Simulation summary

r²SCAN gives NaCuMgTe2 (#160) a volume of 27.7 Å³/atom.
r²SCAN predicts that RbCu3O2 (#164) has a volume of 19.4 Å³/atom.
r²SCAN+U predicts that WCl3 (#221) has a volume of 29.7 Å³/atom.
r²SCAN predicts that IrBe2 (I4/mmm) has a volume of 10.1 Å³/atom.
r²SCAN gives Cr2AgC (P-6m2) a volume of 12.6 Å³/atom.
rev-vdW-DF2 predicts that RbCu2I3 (#63) has a volume of 33.8 Å³/atom.
r²SCAN+rVV10 gives AgAsSe (#62) a volume of 25.1 Å³/atom.
Measurements on WO3 (P21/c) find a volume of 13.24 Å³/atom (diffraction). r²SCAN predicts that WO3 (Fd-3m) has a volume of 16.8 Å³/atom.
Experimentally, TlInTe2 (I4/mcm) has a volume of 32.28 Å³/atom (diffraction). r²SCAN+rVV10 predicts that tetragonal TlInTe2 (#140) has a volume of 33.0 Å³/atom.
GGA-PBEsol gives Zr2CuP (#11) a volume of 16.6 Å³/atom.
r²SCAN gives PaSi3 (#221) a volume of 17.3 Å³/atom.
r²SCAN gives Na2Mn(SO4)F2 (#2) a volume of 12.9 Å³/atom.
HSE gives Ba7Gd2O10 (#166) a volume of 19.1 Å³/atom.
When LuAsO4 (I41/amd) is measured, the volume is 12.53 Å³/atom (diffraction). r²SCAN+rVV10 gives LuAsO4 (#88) a volume of 11.1 Å³/atom.
In experiments on WP2 (Cmc21), the volume is 14.64 Å³/atom (diffraction). r²SCAN+rVV10 predicts that WP2 (#36) has a volume of 14.7 Å³/atom.
r²SCAN gives Y2NiGe2 (C2/m) a volume of 19.7 Å³/atom.
r²SCAN+U predicts that CuFeOF3 (#12) has a volume of 11.2 Å³/atom.
Experimentally, LiBaSb (P63/mmc) has a volume of 31.22 Å³/atom (293 K, diffraction). r²SCAN gives LiBaSb (#194) a volume of 32.2 Å³/atom.
r²SCAN+rVV10 predicts that K2Na8O5 (R-3m) has a volume of 15.7 Å³/atom.
r²SCAN predicts that LuW5B4 (#47) (NSP calculation) has a volume of 12.0 Å³/atom.
GGA-PBE predicts that kesterite-type Cu2ZnGeS4 has a volume of 19.1 Å³/atom.
r²SCAN+rVV10 predicts that K2LiRhCl6 (#12) has a volume of 23.5 Å³/atom.
r²SCAN+U+rVV10 gives Ba2Cr(BO3)2 (#12) a volume of 13.2 Å³/atom.
HSEsol predicts that Rb2ThI6 (#225) has a volume of 46.8 Å³/atom.
r²SCAN predicts that La2Pt4Ge3P (#99) has a volume of 19.0 Å³/atom.
r²SCAN+rVV10 gives NbI3 (#12) a volume of 36.7 Å³/atom.
GGA-PBE gives ZrVW (#115) a volume of 17.7 Å³/atom.
HSE gives CsZn2InF6 (#225) a volume of 14.8 Å³/atom.
r²SCAN predicts that Na2GeO2Te (#4) has a volume of 21.7 Å³/atom.
r²SCAN+rVV10 predicts that InOI (#59) has a volume of 24.1 Å³/atom.
r²SCAN gives TiNi2B2C (#139) a volume of 9.5 Å³/atom.
HSE gives CuBe2AlSe4 (#121) a volume of 19.4 Å³/atom.